Calculated properties

α-Sc, under 1.5 GPa by revPBE => mean atomic volume 24.6 Å³ per atom; vs expt.: Sc (P63/mmc) at ambient pressure: volume = 25.00 Å³/atom (diffraction)
MnVO₂F₄ (space group P3₁) by PBE+U => mean atomic volume 13.1 Å³ per atom
Mg-Pd-Zn compound Mg₂PdZn (space group P4/mmm) by revPBE => mean atomic volume 17.4 Å³ per atom
GeTi2C2Sn (space group P3m1) by PBE => mean atomic volume 17.1 Å³ per atom
AgSbCl₄ (space group C2/m), (100)-plane biaxial strain: +3% by rVV10 => mean atomic volume 27.7 Å³ per atom
SrCaTi₂O₆ (strontium calcium titanium oxide) (space group P4/mmm) by LDA => mean atomic volume 11.3 Å³ per atom
Nb3W3C5 (space group Cm), -1.6% biaxial strain in the (001) plane by r2SCAN => mean atomic volume 11.5 Å³ per atom
PbGeSi₄N₈ (space group I4̄) by PBEsol => mean atomic volume 11.0 Å³ per atom